Simulation summary

| formula | space group | system | experimental value | method | remark | result |
|---|---|---|---|---|---|---|
| CuIrS2 (11-20) | R-3m, no. 166 | 7.1-Å-thick slab | - | optB86b-vdW | doubtful: it includes the strain energy of another functional's geometry | E_surf 1.15 J m⁻² |
| V2Pd5 (001) | C2/c, no. 15 | 7.0-Å-thick slab | - | HSE06 | doubtful: it includes the strain energy of another functional's geometry | E_surf 1.63 J m⁻² |
| Y4RuCu3 (110) | P4/mmm, no. 123 | 4.8-Å-thick slab | - | r²SCAN+SOC | - | work function 3.19 eV |
| Sr3HfFe2O9 | P-3m1 | - | - | r2SCAN | - | lattice parameter a 5.544 Å; unit-cell edge length c 6.811 Å |
| CoPt8 (110) | I4/mmm, no. 139 | 5.8-Å-thick slab | - | GAM | doubtful: it includes the strain energy of another functional's geometry | E_surf 1.63 J m⁻² |
| breyite (monocalcium silicate) | - | Cu_Ca (site 3 of 3), 1 out of 6 | - | DSH | doubtful | computed largest energy gap near the Fermi level 8.451 eV |
| Ba2In5Al2Ga | P-4m2 | - | - | PET-OMAD-S (machine-learned potential) | - | ΔEf -0.35 eV atom⁻¹ |
| In2MnTeO8 | Cmmm, no. 65 | - | - | PBEsol | - | magnetic moment per atom 0.25 μ_B/atom |
| InGa5N5Sb | P3m1 | - | - | AM05 | - | density of states within about 0.4 eV of the Fermi energy 0.110 states/eV per atom |
| GdP5 (001) | P21/m, no. 11 | 10.4-Å-thick slab | - | PBEsol | doubtful: the cell's symmetry or starting geometry may have kept it from a lower structure | film thickness (nucleus to nucleus) 8.443 Å; shortest interatomic distance 2.140 Å |
| In4Bi3SbO8 | R-3m, no. 166 | - | - | SevenNet-0 (machine-learned potential) | - | elastic stiffness c44 10.56 GPa; Γ-point frequency of the computational cell's topmost phonon branch 519.2 1/cm; ΔE_mix vs. R-3m InBiO2 and R-3m InSbO2 1.786 meV per atom; Voigt-Reuss-Hill Poisson ratio ν_VRH 0.393; vL (polycrystal) 4.053 km s⁻¹; vt (polycrystal) 1.705 km s⁻¹ |
| Ti2VSi6 (001) | C222, no. 21 | 6.5-Å-thick slab | - | r2SCAN | - | work function 3.64 eV |
| HfZrVSe6 | R3 | - | - | r²SCAN+D3(BJ) | - | ρ_calc 6.192 g/cc; ⟨dNN⟩ 2.581 Å; lattice parameter a 6.346 Å; unit-cell edge length c 18.33 Å; average bond length from Se to its 3 closest atoms 2.625 Å |
| Nb11ReAl4 | P1 | middle pair | - | PET-OMat-S (machine-learned potential) | - | pair interaction energy (negative = attractive) 0.161 eV |
| NbV6Mo2 | - | (001) film, about 9 Å thick (on the ordered crystal's own axes), with Ti for the outermost V | - | vdW-DF-cx | - | work function 2.73 eV |
| Ca3MgIn (001) | Cmcm, no. 63 | 10.9-Å-thick slab | - | r2SCAN | - | work function 3.05 eV |
| BaCu | R-3m | - | - | HSE12 | doubtful: the average over energy may be far from the value at the Fermi level itself, and can even change the other way | density of states within about 0.4 eV of the Fermi energy 0.590 states/eV per atom |
| Zr3InC | C2/m, no. 12 | - | - | PBEsol | - | average volume per atom 18.7 A^3/atom |
| Sr3Sb2S4Te2 | R-3m | neutral Te interstitial, 33-atom cell | - | HSEsol | - | computed largest energy gap near the Fermi level 1.068 eV; computed HOMO-LUMO energy gap ΔEHL 1.068 eV |
| Ca2PtAu (110) | P4/mmm, no. 123 | 12.4-Å-thick slab | - | PBEsol | - | E_surf 0.80 J m⁻² |
| Ta2Co2AlSb | I-42d, no. 122 | - | - | r2SCAN | - | ΔEf -0.36 eV atom⁻¹ |
| Mn3Co8Si5 | Pm-3m, no. 221 | Ni_Mn, 1 out of 6 | - | PBEsol+DMFT | - | max. long-lived d moment (PM state) 3.347 μ_B; max. d-shell μ_inst 3.535 μ_B |
| Ti6MnP2 | P31m, no. 157 | Hf_Ti (12-fold site), 1 out of 18 | - | PBEsol | - | density of states within about 0.4 eV of the Fermi energy 0.938 states/eV per atom |
| Al5Se8 (001) | F-43m, no. 216 | 15.6-Å-thick slab | - | LDA | doubtful: it includes the strain energy of another functional's geometry | E_surf 0.32 J m⁻² |
| MnSnSe4 | P2/m, no. 10 | sheet, 1-layer-thick film | - | r2SCAN | doubtful: it includes the strain energy of another functional's geometry | ΔEf -0.50 eV atom⁻¹ |
| MgRuGa | - | (100) film, around 10 Å in thickness, indices relative to the ordered structure's axes, outermost Ga exchanged for In | - | N12 | - | density of states within about 0.2 eV of the Fermi energy 0.766 states/eV per atom |
| HfIrAl5 | P4/mmm, no. 123 | neutral Hf_Ir, vs. pure elements, 56 atoms/cell | - | PBEsol | - | defect formation enthalpy ΔHf 4.71 eV |
| titanium monoboride (TiB) | Cmcm, no. 63 | - | TiB (Pnma): volume = 10.67 Å³/atom (diffraction) | r2SCAN | - | average volume per atom 10.6 A^3/atom |
| Pd6Ge2As (10-10) | P-62m, no. 189 | 5.9-Å-thick slab | - | PBEsol | - | density of states within about 0.2 eV of the Fermi energy 0.296 states/eV per atom |
| platinum dibismuthide (PtBi2) | Pnnm, no. 58 | (001) surface, 10.4-Å-thick slab | - | r²SCAN+SOC | doubtful: it includes the strain energy of another functional's geometry | E_surf 0.80 J m⁻² |
| Mg2FeGa3 | P63/mmc, no. 194 | neutral Mg_Ga, periodic cell with 36 atoms | - | HSE06 | - | density of states within about 0.4 eV of the Fermi energy 0.269 states/eV per atom; spin polarization near the Fermi level -14.74 %; net magnetic moment of the simulation cell (spin only) 12.92 μ_B; largest single-site spin moment (m_max) 2.678 μ_B |
| Li6P2Te3Se5 | P1, no. 1 | - | - | PBEsol | - | ρ_calc 3.717 g/cc; ⟨dNN⟩ 2.374 Å; lattice parameter a 6.614 Å; unit cell dimension b 7.029 Å; unit-cell edge length c 8.485 Å; average distance from Se to the nearest atom 2.226 Å |